Computed values

According to DFT-r2SCAN, CsHg₂TlSe₄ (space group I222, No. 23) (remark: doubtful) has a hole effective mass (harmonic mean over directions) of 1.426 m_e.
According to DFT-HSE06, ZrTiTe₃ (space group P1̄, No. 2) has a N(E) within ~0.4 eV of E_F of 0.325 states/eV per atom.
At the DFT-r2SCAN level, tin-site molybdenum in NiAs-type SnCu (on 1 of 16 sublattice sites) shows an energy of substitution of 2.63 eV.
According to DFT-PBEsol, phosphorus-site carbon in Mg₂Cu₃P (space group P6₃/mmc, No. 194) (on 1 of 6 sublattice sites) has a N(E) within ~0.4 eV of E_F of 0.229 states/eV per atom.
At the DFT-HSE06 level, neutral antisite copper on the lanthanum sublattice in La₂PdCu₃As₄ (space group P4̄m2, No. 115) (supercell of 30 atoms) shows a N(E) within ~0.4 eV of E_F of 0.283 states/eV per atom.
According to DFT-r2SCAN, indium-site thallium in L21 CrCo₂In (on 1 of 8 sublattice sites) has a N(E) within ~0.4 eV of E_F of 1.060 states/eV per atom, a near-E_F spin polarization of 11.96 %, a net spin magnetisation per cell of 30.04 Bohr magnetons and a maximum site-projected spin moment of 2.296 Bohr magnetons.
At the ωB97X level, magnesium-site gallium in Mg₆TiO₈ (space group Fm3̄m, No. 225) (4.17% Ga-doped) (remark: doubtful) shows a calculated largest spacing between adjacent energy levels near the Fermi level of 5.444 eV and a calculated energy gap between occupied and unoccupied states of 5.444 eV.
At the DFT-HSE06 level, PtAg₃Zn₄ (110) (space group P4/mmm, No. 123) (film 6.1 angstroms in thickness) shows a vacuum work function of 4.41 eV.
At the DFT-HSE06 level, a (001) slab of lead zirconate (PbZrO₃) (space group P2₁/c, No. 14) (film 11.3 angstroms in thickness) shows a calculated minimum vertical band gap of 4.240 eV.
At the r2SCAN+rVV10 level, Cd₄HgS₄Se (space group Cm, No. 8) shows a calculated energy gap of 0.92 eV.
At the DFT-HSE06 level, Ti₄SnPN₂ (112̄0) (space group P6̄m2, No. 187) (film 6.2 angstroms in thickness) shows a N(E) within ~0.2 eV of E_F of 0.334 states/eV per atom.
According to DFT-PBEsol, a neutral lanthanum monovacancy in LaRuIn₅ (space group P4/mmm, No. 123) (28 atoms per supercell, pure elements as reference) has an energy of formation of 3.42 eV.
According to vdW-DF2, Co₁₄Al₂₃Ge (space group P1, No. 1) has a N(E) within ~0.4 eV of E_F of 0.548 states/eV per atom.
According to DFT-PBEsol, neutral antisite silver on the lithium sublattice in LiAgBi₂Se₄ (space group P2/m, No. 10) (32 atoms per supercell, pure elements as reference) has an energy of formation of 1.88 eV.
At the PBEsol+DMFT level, tantalum-site zirconium in Ti₃TaRu₂ (space group P4/mmm, No. 123) (on 1 of 4 sublattice sites) shows a maximum long-time d-shell magnetic moment in the paramagnetic phase of 0.084 Bohr magnetons and a largest instantaneous d-shell magnetic moment of 1.593 Bohr magnetons.
At the HLE16 level, a (110) thin film of SrSiAs₂ (roughly 10 angstroms thick, using the ordered phase's crystallographic axes, outermost arsenic atoms replaced by phosphorus) shows an ionization energy of 5.10 eV.
At the DFT-r2SCAN level, Mn₂Cr₃AlSe₈ (space group R3̄m, No. 166) shows a hole effective mass (harmonic mean over directions) of 0.450 m_e and a maximum site-projected spin moment of 4.338 Bohr magnetons.
According to DFT-r2SCAN, HfAuAg (100) (space group P4/nmm, No. 129) (film 6.9 angstroms in thickness) has a N(E) within ~0.2 eV of E_F of 0.622 states/eV per atom.
According to DFT-PBEsol, PdNiAuIn2 (space group P3m1) has an incompressibility of 128 GPa.
According to DFT-HSE06, CdZn₂O₃ (100) (space group I4̄m2, No. 119) (film 9.9 angstroms in thickness) has a calculated minimum vertical band gap of 1.990 eV.
At the HSEsol level, MnCoGe (space group P6₃/mmc, No. 194) shows a N(E) within ~0.4 eV of E_F of 0.257 states/eV per atom, a near-E_F spin polarization of -3.20 % and a maximum site-projected spin moment of 3.745 Bohr magnetons. Experiment gives MnCoGe (P63/mmc) an ordered moment of 2.4 μB (hexagonal Ni2In-type, for Mn, NMR).
At the DFT-HSE06 level, the (110) surface of TiNbO4 (space group I41md) (7.1 Å film) shows a vacuum work function of 4.20 eV.
According to OFR2, a neutral thallium monovacancy in Tl₂CdGeSe₄ (space group I4̄2m, No. 121) (supercell of 32 atoms) has a calculated largest spacing between adjacent energy levels near the Fermi level of 1.393 eV and a calculated energy gap between occupied and unoccupied states of 0.000 eV. In the lab, undoped Tl2CdGeSe4 (I-42m) shows a band gap of 1.52 eV (polycrystal, 300 K, optical absorption).
At the DFT-PBEsol level, Cs₂HfBr₅I (space group I4mm, No. 107) shows a calculated energy gap of 2.63 eV.